Compound  Space group  System  Theory  Remark  Result  expt.
Bi2InGaO6  P-6m2  -  PBE  -  ΔE_f -1.39 eV/atom  -
As2Be2Mg  No. 164  -  r2SCAN  -  volume per atom 15.9 Å^3/atom  -
Al3As5Ga3Sb  No. 156  -  SevenNet-l3i5 (machine-learned potential)  -  ΔE_f -0.36 eV/atom  -
BaO6SrZr2  No. 123  +1.2% biaxial strain in the (001) plane  PBEsol  -  out-of-plane strain normal to (001) -0.549 %  -
w-BN  -  -0.8% biaxial strain in the (11-20) plane  GW (G₀W₀@PBE)  -  calculated smallest valence-to-conduction band gap at the same k-point 10.30 eV  BN (hexagonal (layered), P63/mmc): smallest direct gap = 6.42 eV (film, 300 K, photocurrent excitation spectroscopy)
ScGaAl2N4  Cm  -1.5% uniaxial strain along [010]  PBE  -  electron effective mass m* 0.28 m₀  -
Al4As4GaP  No. 160  -  PBEsol  -  calculated smallest valence-to-conduction band gap at the same k-point 1.189 eV  -
Ge2O8SiSn  No. 44  -  PBE  -  electron effective mass m* 0.25 m₀  -
TiBr3  -  sheet, +0.75% biaxial strain in its plane  LDA  -  net magnetic moment μ 0.25 μB per atom  -
normal spinel In2MgO4  -  -  MACE-MPA-0 (machine-learned potential)  without LO-TO splitting  highest optical phonon frequency at Γ 566 cm⁻¹  -
ordered Hf0.5Zr0.5N  No. 123  P4/mmm order with 67% unlike pairs  PW91  doubtful: it includes the strain energy of another functional's geometry  energy relative to the ordered P4mm structure 2.916 meV atom⁻¹  -
Sm3Ni8B6  Fmmm  -  PBE  -  volume per atom 11.7 Å^3/atom  -
Mo5N8Ti3  No. 25  -  PBEsol  -  electronic density of states near the Fermi level (within about 0.4 eV) 0.322 states/eV per atom  -
CoRh  No. 166  -  PBEsol  -  average Fermi velocity 3.595 10⁵ m/s; spin polarization near the Fermi level -16.38 %; maximum local spin moment 1.718 Bohr magnetons; direction-averaged Drude plasma frequency 7.680 eV; ab-plane unscreened plasma frequency 7.976 eV; intraband plasma energy for polarisation parallel to the c axis 7.050 eV  -
GaInPSb  No. 25  -2.4% biaxial strain in the (001) plane, other dimensions held  PBE  -  lowest zone-center optical phonon frequency (negative if imaginary) 43.54 cm⁻¹  -
Na2O  Fm-3m  +3% shear strain between [001] and [110]  HSE06@PBE  -  calculated smallest valence-to-conduction band gap at the same k-point 3.481 eV  -
As4Ga3In2P  No. 160  -  PBEsol  -  volume per atom 24.3 Å^3/atom  -
WMoSe4  -  sheet  PBEsol  doubtful: the gap is so narrow that the bands may be crossed or inverted  calculated smallest valence-to-conduction band gap at the same k-point 0.083 eV  -
B2CV3  No. 38  -  r2SCAN  -  ΔE_f -0.36 eV/atom  -
P4Si3  No. 176  at 1 GPa  PBE  -  (V − V_0)/V_0 -1.277 %  -
La3FeAl2O9  P4/mmm  -3.6% biaxial strain in the (001) plane  PBEsol  -  calculated band gap E_g 0.00 eV  -
Nb2AsP  Pc  +1.5% uniaxial strain along [010], other dimensions held  PBE  -  mean nearest-neighbour distance 2.571 angstrom; shortest P–X distance (X in the first shell) 2.566 angstrom; distance from phosphorus to the furthest atom in its first coordination sphere 2.644 angstrom  -
α-GaLiO2  -  -  GW (G₀W₀@PBE)  -  calculated smallest valence-to-conduction band gap at the same k-point 6.333 eV  GaLiO2 (Pna21): band gap = 5.6 eV (powder, optical band gap)
Sc3InAl2N6  P4mm  +0.8% biaxial strain in the (001) plane  PBE  without LO-TO splitting  highest optical phonon frequency at Γ 794 cm⁻¹  -